We ran GGA-PBE on Si2CGe in P-4m2 (+2% equibiaxial strain in (001)) and found that its mean atomic volume is 16 A^3/atom.

When Fe3AlB6O15 in R3 is calculated with PBE+U, the a-axis length is 12.09 angstrom and the c-axis length is 6.626 angstrom.

When Mg3CdO4 in Pm-3m (+1% biaxial strain in the (001) plane) is calculated with GGA-PBEsol, the D_calc is 4.816 g/cm³, the average nearest-neighbor distance is 2.181 angstrom, the minimum distance from O to its nearest neighbors is 2.181 angstrom, the distance from O to its farthest first-shell neighbor is 2.220 angstrom and the ε⊥ (normal to the (001) plane) is -0.775 %.

We ran DFT-LDA on InB5N3P3 in P3m1 and found that its heat of formation is -0.4 eV per atom.

We ran SevenNet-l3i5 (machine-learned potential) on Hf3Mo3Sn2 in R32 (+2.4% biaxial strain in the (11-20) plane) and found that its strain energy is 12.21 meV/atom and its average in-plane stress (tensile positive) is 4.227 GPa.

As measured, ZrOs2 (P63/mmc) at ambient pressure has a volume of 16.57 Å³/atom (diffraction). We ran GGA-PBE on ZrOs2 in P63/mmc (at 4.5 GPa) and found that its mean atomic volume is 17 A^3/atom.

When SnHfO3 in R-3 (-1.5% equibiaxial strain in (0001)) is calculated with rev-vdW-DF2, the hole effective mass mh* harmonically averaged over directions is 0.549 m_e, the strain energy is 5.125 meV/atom and the average in-plane stress (tensile positive) is -3.081 GPa.

We ran PET-MAD-S 1.6+D3(BJ) (machine-learned potential) on Ga4PBi2Sb in I-42m (at 1.5 GPa) and found that its mean atomic volume is 27 A^3/atom.